Ge2SiC in #115, substitutional Sb impurity at the Si site, 1 in 8 by rev-vdW-DF2 -> density of states N(E) averaged over approximately EF ± 0.4 eV 0.129 states/eV per atom
Hf3Zr4Sn in #25, neutral Zr antisite on the Hf site (site 3 of 3), 32-atom cell by WC -> density of states N(E) averaged over approximately EF ± 0.4 eV 1.054 states/eV per atom
Au3Mg2 in #164 by PBE -> density of states N(E) averaged over approximately EF ± 0.4 eV 0.327 states/eV per atom
LaPtSi3 in #42 by r2SCAN -> density of states N(E) averaged over approximately EF ± 0.4 eV 0.277 states/eV per atom
TiBr3 in #148, neutral Ti antisite on the Br site, 32-atom cell by PBE+D3(BJ) (remark: doubtful: the average over energy may be far from the value at the Fermi level itself, and can even change the other way) -> density of states N(E) averaged over approximately EF ± 0.4 eV 0.606 states/eV per atom
Si4GeC3 in P-43m by PBEsol (remark: doubtful) -> density of states N(E) averaged over approximately EF ± 0.4 eV 0.117 states/eV per atom
Nb2Se3Te in P3m1 by PBE+D3(BJ) (remark: doubtful: the average over energy may be far from the value at the Fermi level itself, and can even change the other way) -> density of states N(E) averaged over approximately EF ± 0.4 eV 0.732 states/eV per atom
ZrTiSe3Te in #6, neutral Se vacancy (site 2 of 3), 24-atom cell by LDA -> density of states N(E) averaged over approximately EF ± 0.4 eV 0.407 states/eV per atom
Hf3TiC4 in #12 by PBE -> density of states N(E) averaged over approximately EF ± 0.4 eV 0.147 states/eV per atom
half-Heusler MgPtSb, neutral Sb antisite on the Pt site, 24-atom cell by LAK -> density of states N(E) averaged over approximately EF ± 0.4 eV 0.260 states/eV per atom
Fe2P in #129, substitutional Mn impurity at the Fe site (13-fold site), 25% Mn by PBE -> density of states N(E) averaged over approximately EF ± 0.4 eV 0.956 states/eV per atom, spin polarization around the Fermi energy -46.38 %, total spin moment per cell 6.692 μB, highest spin moment of any atom 2.731 μB
MgLa6Al in #123 by PBEsol -> density of states N(E) averaged over approximately EF ± 0.4 eV 1.271 states/eV per atom
HfMoN2 in #187, neutral Hf antisite on the Mo site, 36-atom cell by PBEsol -> density of states N(E) averaged over approximately EF ± 0.4 eV 0.246 states/eV per atom
GeSi9C2 in #156 by r2SCAN -> density of states N(E) averaged over approximately EF ± 0.4 eV 0.071 states/eV per atom
NbAl12 in #204 by PBEsol -> density of states N(E) averaged over approximately EF ± 0.4 eV 0.463 states/eV per atom
rock-salt ZrN, substitutional B impurity at the N site, 6.25% B by PW91 -> density of states N(E) averaged over approximately EF ± 0.4 eV 0.318 states/eV per atom
RuMo3Si8 in #65 by r2SCAN -> density of states N(E) averaged over approximately EF ± 0.4 eV 0.298 states/eV per atom
LaB4C2 in #123, neutral B antisite on the C site, 28-atom cell by LDA -> density of states N(E) averaged over approximately EF ± 0.4 eV 0.260 states/eV per atom
Si6C5Ge in #25, substitutional Ga impurity at the Si site (site 2 of 4), 4.17% Ga by PBEsol -> density of states N(E) averaged over approximately EF ± 0.4 eV 0.057 states/eV per atom
Co3Ni2Si10 in C2/m, Al substituting for Si (next to 2 Co and 2 Ni), 10% Al by PBE -> density of states N(E) averaged over approximately EF ± 0.4 eV 0.289 states/eV per atom
Au3CdSn in P3m1 by revPBE -> density of states N(E) averaged over approximately EF ± 0.4 eV 0.311 states/eV per atom
hexagonal close-packed Al by PBE -> density of states N(E) averaged over approximately EF ± 0.4 eV 0.413 states/eV per atom, directionally averaged bare plasma frequency 12.84 eV, ab-plane unscreened plasma frequency 12.52 eV, c-axis unscreened plasma energy 13.45 eV, (ρλ)_avg over directions 4.727 10⁻¹⁶ Ω m², ρ0λ within the basal plane 4.948 10⁻¹⁶ Ω m² [observed: Al (Fm-3m): plasma energy = 12.5 eV (Drude fit to optical data), plasma energy = 15.1 eV (Drude plasma energy), product of resistivity and mean free path = 7.6 10⁻¹⁶ Ω m² (single crystal, by Fuchs' model, residual resistivity against thickness); Al (fcc, Fm-3m): plasma energy = 14.75 eV (optical)]
TiMoS4 in #187, neutral S antisite on the Mo site, 24-atom cell by LDA -> density of states N(E) averaged over approximately EF ± 0.4 eV 0.387 states/eV per atom
PdCu3 in #123, substitutional Au impurity at the Pd site, under -2% of biaxial strain in the (001) plane, 12.5% Au by PBEsol -> density of states N(E) averaged over approximately EF ± 0.4 eV 0.315 states/eV per atom